We ran HSE12s on Mg2Hg3SSe4 [R3m] and found that its calculated direct band gap is 0.853 eV.
We ran HSE06 on ordered GaTe0.5Se0.5 [Ima2] (+3% biaxial strain in the (001) plane) and found that its calculated direct band gap is 0.682 eV, its E(ε) − E(0) is 7.014 meV atom⁻¹ and its mean in-plane normal stress in the tension-positive convention is 1.452 GPa. Experimentally, GaTe0.5Se0.5 (alloy, monoclinic, C2/m) has a band gap of 1.8 eV (nanostructure, photoluminescence).